PBE run on NbRuS4 (P21/c), under 5 GPa pressure finished: lattice parameter along the a axis = 5.935 Å, b-axis lattice constant = 5.722 Å, cell parameter along the c axis = 5.777 Å, ρ_calc = 5.455 g/cc, nearest-neighbor distance averaged over all atoms = 2.355 Å, mean distance between the niobium site and the 6 closest atoms = 2.454 Å
PET-OMAD-S (machine-learned potential) run on Ge2Sb2Se5 (Cm) finished: E_form = -0.22 eV/atom
optB88-vdW run on CoBr2, nanosheet (remark: not the ground state) finished: magnetic moment per atom = 0.91 μB per atom
PBE+D4 run on CuS (P42/mmc) finished: E_form = -0.21 eV/atom; vs observed: CuS (hexagonal, P63/mmc): formation enthalpy = -53 kJ/mol
PBE run on GeZr2O6 (C2) (remark: without LO-TO splitting) finished: highest Γ-point phonon frequency = 913 1/cm
PBEsol run on zinc blende HgSe, -2.4% (111) biaxial strain finished: lowest q = 0 optical phonon frequency ν_opt (minus sign if imaginary) = 131.2 1/cm
PBE+U run on Cs2Fe4Zn2O7 (P42/mnm) finished: lattice parameter along the a axis = 11.07 Å, cell parameter along the c axis = 3.670 Å
r2SCAN run on ordered Nb0.75Ta0.25O2 (C222), -1% (100) biaxial strain finished: E(ε) − E(0) = 2.097 meV atom⁻¹, average in-plane normal stress (+ tensile, − compressive) = -2.576 GPa
rigid-ion Morse (force field) run on tetragonal BaTiO3 (P4mm), +1% uniaxial strain along [100] (remark: doubtful) finished: average volume per atom = 12.9 A^3/atom; vs observed: unstrained BaTiO3 (P4mm): volume = 12.85 Å³/atom (diffraction)
WC run on Sc2Sn2S5, nanosheet, in the Sc2Ge2S5 lattice finished: workfunction = 5.84 eV
PBEsol run on ordered Ba0.5Sr0.5TiO3 (P4/mmm), +1.5% (100) biaxial strain finished: theoretical Eg^dir = 1.979 eV; vs observed: Ba0.5Sr0.5TiO3 (alloy, Pm-3m): smallest direct gap = 3.96 eV (film, optical transmittance)
SevenNet-l3i5+D3(BJ) (machine-learned potential) run on In6WO12 (R-3), -1% uniaxial deformation along [1-100] finished: E(ε) − E(0) = 0.546 meV atom⁻¹, uniaxial stress (+ tensile, − compressive) = -1.370 GPa
SevenNet-0 (machine-learned potential) run on LiHTaNbO6 (R3) finished: average volume per atom = 10.0 A^3/atom
vdW-DF-cx run on ordered Mg0.5Cd0.5S0.5Se0.5 (P3m1) (remark: without LO-TO splitting) finished: highest Γ-point phonon frequency = 327 1/cm
PBEsol run on Pd4GeTi (P-6m2), under 6 GPa pressure finished: (V − V0)/V0 = -2.955 %
MACE-MPA-0 (machine-learned potential) run on Sc2AlN3 (I-4m2) (remark: doubtful: it relaxed to a cell whose proportions differ from the given one's by over 8%) finished: bulk modulus B0 = 156 GPa